Simulation summary

According to PBEsol, trigonal Te has a volume of 32 Å^3/atom. Experimentally, Te (P3221) has a volume of 34.00 Å³/atom (diffraction).
According to PBEsol+D3(BJ), Ga3 In1 S1 Se3 in P3m1 (external pressure of 4.5 GPa) has a volume of 21 Å^3/atom.